Calculated properties

r²SCAN predicts that SrLuCuS3 (Cmcm) (+3% biaxial strain in the (001) plane) has a unit cell dimension a of 4.011 Å, a b of 13.37 Å, a c of 9.882 Å, a mass density of 5.295 g/cc, an average nearest-neighbor distance of 2.513 Å and a minimum first-shell distance around Sr of 3.053 Å. In the lab, SrLuCuS3 (Cmcm) shows a = 3.91, b = 12.942, c = 10.019 Å (polycrystal, powder X-ray diffraction, on the paper's own axes).
GGA-PBEsol gives MgTiO3 (R-3c) (at 6 GPa) a unit cell dimension a of 5.137 Å, a c of 12.99 Å, a mass density of 4.033 g/cc, an average nearest-neighbor distance of 1.939 Å, a minimum first-shell distance around Mg of 1.962 Å and a first-shell Mg bond distance (max.) of 1.962 Å. In the lab, MgTiO3 (R-3) at ambient pressure shows a density of 4 g/cm³.
GGA-PBE gives B2 LaZn (under biaxial strain of -3% in the (111) plane) a unit cell dimension a of 3.710 Å, a mass density of 6.655 g/cc, an average nearest-neighbor distance of 3.178 Å, a minimum first-shell distance around Zn of 3.178 Å, a first-shell Zn bond distance (max.) of 3.316 Å and a relative change in the (111) interplanar spacing of 1.777 %. In the lab, unstrained LaZn (B2, Pm-3m) shows a = 3.76 Å.
r²SCAN gives Hf6CN5 (P-3m1) (+1% [1-100] uniaxial strain) a unit cell dimension a of 3.231 Å, a c of 15.63 Å, a mass density of 13.63 g/cc, an average nearest-neighbor distance of 2.257 Å, a minimum first-shell distance around Hf of 2.249 Å and a first-shell Hf bond distance (max.) of 2.324 Å.
PBE+U gives europium palladium carbide (EuPd2C2) (Fddd) a unit cell dimension a of 6.505 Å, a b of 9.514 Å and a c of 9.823 Å.
GGA-PBEsol predicts that normal spinel MgGa2O4 (1.5 GPa) has a unit cell dimension a of 8.342 Å, a mass density of 5.212 g/cc and an average nearest-neighbor distance of 1.974 Å. When MgGa2O4 (partly inverse spinel, Fd-3m) at ambient pressure is measured, a = 8.28 Å (inversion parameter 0.33). When MgGa2O4 (spinel, Fd-3m) at ambient pressure is measured, the density is 5.317 g/cm³ (single crystal, X-ray density).
GGA-PBEsol predicts that Ta2InSnS4 (P-6m2) (-0.75% uniaxial strain along [0001]) has a unit cell dimension a of 3.287 Å, a c of 34.66 Å, a mass density of 7.410 g/cc, an average nearest-neighbor distance of 2.532 Å, a minimum first-shell distance around Sn of 2.759 Å and a first-shell Sn bond distance (max.) of 2.778 Å.
r²SCAN gives silver iodide (Ag2I3) (R-3c) (4.5 GPa) a unit cell dimension a of 7.110 Å, a c of 19.81 Å, a mass density of 6.850 g/cc, an average nearest-neighbor distance of 2.890 Å, a minimum first-shell distance around Ag of 2.890 Å and a first-shell Ag bond distance (max.) of 2.908 Å.
GGA-PBE gives In3PAsSb (Cm) a unit cell dimension a of 23.00 Å, a b of 4.428 Å, a c of 7.682 Å, a mass density of 5.150 g/cc, an average nearest-neighbor distance of 2.655 Å and a lattice parameter β (conventional cell) of 109.4 °.
rev-vdW-DF2 gives Mg2Zn2SSeTe2 (P4mm) a unit cell dimension a of 3.917 Å, a c of 11.54 Å, a mass density of 5.115 g/cc and an average nearest-neighbor distance of 2.628 Å.
rev-vdW-DF2 predicts that alpha-SnSe (Pnma) has a unit cell dimension a of 11.72 Å, a b of 4.205 Å, a c of 4.443 Å, a mass density of 5.995 g/cc, an average nearest-neighbor distance of 2.775 Å and a minimum first-shell distance around Se of 2.775 Å. Experiment gives it a = 11.516, b = 4.151, c = 4.446 Å (295 K, powder XRD, on the paper's own axes) and a density of 6.2 g/cm³.
PBE+U gives Cs2CrGe3O9 (P-1) a unit cell dimension a of 7.243 Å, a b of 7.245 Å and a c of 10.46 Å.
GGA-PBEsol gives a sheet of tin selenide (SnSe2) a unit cell dimension a of 3.798 Å, an average nearest-neighbor distance of 2.707 Å, a height difference Δz between the highest and lowest atoms of 3.173 Å, a minimum first-shell distance around Sn of 2.707 Å and a first-shell Sn bond distance (max.) of 2.707 Å.
r²SCAN gives Na3Y3Se5S (Cm) (2 GPa) a unit cell dimension a of 7.032 Å, a b of 12.18 Å, a c of 7.133 Å, a mass density of 4.389 g/cc, an average nearest-neighbor distance of 2.831 Å and a minimum first-shell distance around Na of 2.926 Å.
GGA-PBE predicts that Pb (Fm-3m) has a unit cell dimension a of 5.050 Å, a mass density of 10.69 g/cc, an average nearest-neighbor distance of 3.571 Å and a min. NN distance for Pb of 3.571 Å. In the lab, it shows a = 4.95 Å (cF4, 298 K) and a density of 11.4 g/cm³ (fcc, 298 K).
GGA-PBE predicts that palladium niobium sulfide (Pd3Nb2S8) (Pbam) (under biaxial strain of -1.5% in the (001) plane) has a unit cell dimension a of 10.63 Å, a b of 14.69 Å, a c of 3.490 Å, a mass density of 4.643 g/cc, an average nearest-neighbor distance of 2.370 Å and a minimum first-shell distance around Pd of 2.337 Å.